Computed values

When cubic boron phosphide is calculated with HSE06, the static ε_r is 8.4. When BP (F-43m) is measured, the static permittivity is 11.
When LiN3 (C2/m) is calculated with r2SCANh, the static ε_r is 9.4.